First-principles data

- K4HfO4 [No. 2]: DFT (r2SCAN) volume 20 Å³ per atom
- ScMoO3 [R-3], (01-12) surface, on: anion: r2SCAN+U energy of adsorption E_ad of H bound to an anion 0.05 eV
- Hg8Zn3CoSe12 [No. 1]: r2SCAN+rVV10 modulus of rigidity 17 GPa, E-modulus 47 GPa
- orthorhombic BiSbSe3(3 0 1) surface: r2SCAN+rVV10 surface energy per unit area 0.3 J m⁻²
- MnPd2(0 1 3) surface [No. 62]: DFT (r2SCAN) WF 4.6 eV
- C11b Hf2Cu: DFT (r2SCAN) formation energy from the elements -0.2 eV per atom
- LiAlO2 [No. 122]: hybrid DFT (HSE06) volume 10 Å³ per atom [measured: LiAlO2 (P41212): volume 10.43 Å³/atom (345 K, diffraction)]
- In3AlP4 [No. 215]: hybrid DFT (HSE06) calculated min. direct gap 2.01 eV, calculated E_g^SOC 1.98 eV [measured: In3AlP4 (alloy, P63mc): band gap 2.05 eV (nanostructure, 300 K, cathodoluminescence)]
- Th4Si3S [I4/mmm]: r2SCAN+rVV10 magnetization M 0.0 μB/atom
- Zr9Mo4B(10-11) surface [No. 194]: DFT (r2SCAN) WF 3.8 eV
- CsBaI3(2 0 3) surface [No. 62]: r2SCAN+rVV10 (remark: perhaps lowered by a distortion) surface energy per unit area 0.2 J m⁻²
- Tl24SrHg7Br40 [No. 119]: HSEsol calculated band gap 2.6 eV
- HfMoNi6 [Pmm2], (201) surface, no spin: DFT (r2SCAN) surface energy per unit area 2.5 J m⁻²
- Sr7Ti6Ir2MoO24 [No. 1]: DFT (r2SCAN) volume 12 Å³ per atom
- Zr7N8 [No. 2], Se interstitial: DFT (r2SCAN) relaxation volume Ω_rel of an interstitial selenium atom 13.0 Å3, Se-induced change in net cell magnetic moment (one atom added) 0.00 μ_B
- PbY4Ti3O14 [No. 166]: DFT (r2SCAN) magnetization M 0.0 μB/atom
- Hf2N [P42/mnm]: DFT (r2SCAN) crystal elongation from the Wulff construction 1.04, Wulff shape flatness 1, proportion of the equilibrium particle surface occupied by the dominant facet type 47.8 %, weighted surface energy of the Wulff shape 2.22 J m⁻², formation energy ΔE_f for a 5 nm crystallite -1.078 eV per atom, particle sphericity from the Wulff construction 0.94
- Hf2ZnN [Cmcm], (011) surface: DFT (r2SCAN) surface energy per unit area 2.0 J m⁻²
- GeS2-II(1 1 2) surface: r2SCAN+rVV10 surface energy per unit area 0.6 J m⁻²
- Hg7Cd16RhSe16S8 [P1]: r2SCAN+rVV10 modulus of rigidity 14 GPa, E-modulus 39 GPa
- CdZnGa4S8 [No. 81]: r2SCAN+rVV10 mass density 3.94 g/cm³, signed distance to the hull of all other phases (positive above) 6 meV atom⁻¹, cohesive energy of the solid 3.68 eV per atom
- Li2V2Si2O9 [Pbcn]: r2SCAN+U (remark: the crystal is unstable) O2 release energy 1.56 eV per molecule
- Li2AuGe(1 1 1) surface [No. 216]: r2SCAN+rVV10 surface energy per unit area 0.8 J m⁻²
- Ca3PbS4 [No. 166]: hybrid DFT (HSE06) calculated band gap 3.0 eV